Computed values

According to vdW-DF2, a 2D form of CdCl$_{2}$ (+1% biaxial strain in its plane) has a computed minimum direct band gap of 3.549 eV.
According to rev-vdW-DF2, Pb$_{2}$SbAsTe$_{5}$ [P3m1, no. 156] has a computed minimum direct band gap of 0.255 eV.
According to DFT (PBEsol), ZrSi$_{2}$GeO$_{8}$ [P$\bar{1}$, no. 2] (at 12 GPa) has a computed minimum direct band gap of 2.797 eV.
Measurements on SnI2 (layered 2H-PbI2 type (1T) monolayer, P-3m1) find a band gap of 2.94 eV (monolayer, film, scanning tunnelling spectroscopy). At the PBE0 level, SnI$_{2}$ [R$\bar{3}$m, no. 166] shows a computed minimum direct band gap of 2.924 eV.
According to r2SCANh, TiSiO$_{4}$ [F$\bar{4}$3m, no. 216] (started as F-43m) has a computed minimum direct band gap of 5.717 eV.
At the mBJ level, BaPbZr$_{2}$O$_{6}$ [Cm, no. 8] shows a computed minimum direct band gap of 4.539 eV.
As measured, GaP0.5As0.5 (alloy, F-43m) has a smallest direct gap of 2.04 eV (polycrystal, 1e+17 carriers per cm³, 300 K, electroreflectance). At the DFT-LDA level, CuAu-ordered Ga2PAs [P-4m2] shows a computed minimum direct band gap of 1.014 eV.
At the optB88-vdW level, SnZnO$_{2}$ [P4mm, no. 99] (at 4 GPa) shows a computed minimum direct band gap of 0.967 eV.
At the HSE06 hybrid DFT level, 2H-Si$_{0.5}$Ge$_{0.5}$ shows a computed minimum direct band gap of 1.010 eV.
In experiments on ZnS (P63mc), the band gap is 3.85 eV (4H). According to HSE06 hybrid DFT, 4H-ZnS [P63mc] has a computed minimum direct band gap of 3.417 eV.
At the PBE0 level, Sr2HfSnO6 [I4/m] (on the lattice of Sr2TiSnO6) shows a computed minimum direct band gap of 7.365 eV.
At the GFN1-xTB (tight binding) level, W2Mo2S7Se [P3m1] (at 0.5 GPa) (remark: doubtful: it relaxed to a cell whose proportions differ from the given one's by over 8%) shows a computed minimum direct band gap of 0.753 eV.